First-principles data

At the LDA level, Se_S (5-fold site) in Na₃POS₃ (sodium trithiophosphate) (#36) (Se doping level: 4.17%) shows a calculated widest DOS gap near the Fermi level EF of 2.517 eV and a calculated E_gap (HOMO-LUMO) of 2.517 eV.
At the HSE06 level, double perovskite GdNbO₆Sr₂ shows a calculated widest DOS gap near the Fermi level EF of 4.748 eV, a calculated E_gap (HOMO-LUMO) of 4.748 eV and a highest spin moment of any atom of 6.916 Bohr magnetons.
According to MN15, neutral In_Ga (site 1 of 2) in As₅Ga₂In₄P (#6) (supercell size: 24 atoms) has a calculated widest DOS gap near the Fermi level EF of 1.850 eV and a calculated E_gap (HOMO-LUMO) of 1.850 eV.
According to LDA, Ge_O (site 1 of 2) in trirutile zinc tantalate (site fraction 1/24) has a calculated widest DOS gap near the Fermi level EF of 1.290 eV and a calculated E_gap (HOMO-LUMO) of 0.451 eV. As measured, undoped ZnTa2O6 (Pbcn) has a band gap of 4.36 eV.
At the HSE06 level, Ga_Sn (3-fold site) in Sn₃O₄ (tritin tetroxide) (#14) (site fraction 1/12) shows a calculated widest DOS gap near the Fermi level EF of 1.092 eV, a calculated E_gap (HOMO-LUMO) of 1.092 eV and a total spin magnetic moment of the cell of 1 Bohr magnetons. In experiments on Sn3O4 (P21/c), the band gap is 2.61 eV (nanostructure, diffuse reflectance).
According to HSE06, Hf substituting for In in Mg2CuInSe4 (Cm) (1 in 6) has a calculated widest DOS gap near the Fermi level EF of 1.128 eV and a calculated E_gap (HOMO-LUMO) of 0.000 eV.
According to HSE06, AtK₂LaO₆ (#225) (remark: doubtful: the result may have an error that comes from the set-up or the analysis) has a calculated widest DOS gap near the Fermi level EF of 4.245 eV.
At the HSE06 level, AsBO₅Pb (#144) shows a calculated widest DOS gap near the Fermi level EF of 5.204 eV and a calculated E_gap (HOMO-LUMO) of 5.204 eV.
According to HSE06+D3(BJ), a neutral Se vacancy (site 1 of 3) in In3GaSe3S (R3m) (32-atom cell) has a calculated widest DOS gap near the Fermi level EF of 0.932 eV and a calculated E_gap (HOMO-LUMO) of 0.932 eV.
According to vdW-DF-cx, Ga₂SeTe (#2) has a calculated widest DOS gap near the Fermi level EF of 0.298 eV and a calculated E_gap (HOMO-LUMO) of 0.298 eV. Experiment gives GaTe0.5Se0.5 (alloy, monoclinic, C2/m) a band gap of 1.8 eV (nanostructure, photoluminescence).
At the evGW0@r²SCAN level, Cd_Hg in Ag₂GeHgSe₂Te₂ (#5) (site fraction 1/4) shows a calculated widest DOS gap near the Fermi level EF of 0.269 eV and a calculated E_gap (HOMO-LUMO) of 0.269 eV.
According to SG4, In substituting for Si in KLaSiSe4 (P21) (1 in 4) has a calculated widest DOS gap near the Fermi level EF of 1.520 eV and a calculated E_gap (HOMO-LUMO) of 0.000 eV.
According to MS1, Li_In in wolframite indium niobate (site fraction 1/8) has a calculated widest DOS gap near the Fermi level EF of 2.895 eV and a calculated E_gap (HOMO-LUMO) of 0.826 eV.
According to HSE06, F₃Li₃MoO₃ (#146) has a calculated widest DOS gap near the Fermi level EF of 5.612 eV and a calculated E_gap (HOMO-LUMO) of 5.612 eV.
At the LDA level, AlNaP₂S₆ (#43) shows a calculated widest DOS gap near the Fermi level EF of 2.488 eV and a calculated E_gap (HOMO-LUMO) of 2.488 eV.
According to HSE06, S_O (site 8 of 8) in SiO₂ (silica) (#1) (site fraction 1/40) has a calculated widest DOS gap near the Fermi level EF of 6.274 eV and a calculated E_gap (HOMO-LUMO) of 6.274 eV. Measurements on undoped SiO2 (quartz, P3121) find a band gap of 9.0 eV (approximate).
At the LDA level, the lead cadmium sulfide Pb₃CdS₄ (#44) shows a calculated widest DOS gap near the Fermi level EF of 0.654 eV and a calculated E_gap (HOMO-LUMO) of 0.654 eV.
According to r²SCANh, neutral V_S (next to 1 Hg and 3 Zn) in Hg₂STe₂Zn (#8) (supercell size: 36 atoms) has a calculated widest DOS gap near the Fermi level EF of 0.575 eV and a calculated E_gap (HOMO-LUMO) of 0.575 eV.
At the HSE06 level, W_Hg in cinnabar (mercury sulfide) (#154) (site fraction 1/12) shows a calculated widest DOS gap near the Fermi level EF of 0.400 eV, a calculated E_gap (HOMO-LUMO) of 0.000 eV, a total spin magnetic moment of the cell of 2 Bohr magnetons and a highest spin moment of any atom of 1.688 Bohr magnetons. In experiments on undoped HgS (P3221), the band gap is 2.0 eV.
At the evGW@r²SCAN level, Nb_Sn in La₂Sn₂O₇ (lanthanum stannate) (#227) (site fraction 1/8) shows a calculated widest DOS gap near the Fermi level EF of 3.412 eV and a calculated E_gap (HOMO-LUMO) of 1.741 eV. As measured, undoped La2Sn2O7 (cubic, Fd-3m) has an optical gap of 3.93 eV (hydrothermal powder, 13 nm crystallites, from absorption edge, UV-vis diffuse reflectance).
According to rev-vdW-DF2, As_S (site 4 of 4) in tungsten vanadium rhenium sulfide W₂VReS₈ (#25) (site fraction 1/16) has a calculated widest DOS gap near the Fermi level EF of 0.499 eV and a calculated E_gap (HOMO-LUMO) of 0.000 eV.
According to DD-r²SCANH, neutral V_S (next to 2 Cd and 2 Pb) in Cd₅PbS₃Se₃ (#8) (supercell size: 36 atoms) has a calculated widest DOS gap near the Fermi level EF of 1.695 eV and a calculated E_gap (HOMO-LUMO) of 1.695 eV.
At the GGA-PBEsol level, Ba_Cs (site 2 of 2) in cesium iron fluoride CsFeF₄ (#129) (site fraction 1/4) (remark: not the ground state; doubtful: two programs disagree under PBEsol) shows a calculated widest DOS gap near the Fermi level EF of 0.429 eV and a calculated E_gap (HOMO-LUMO) of 0.000 eV.
At the DSH level, Nb_V in cesium vanadium nitride CsVN₂ (#227) (site fraction 1/8) shows a calculated widest DOS gap near the Fermi level EF of 1.428 eV and a calculated E_gap (HOMO-LUMO) of 1.428 eV.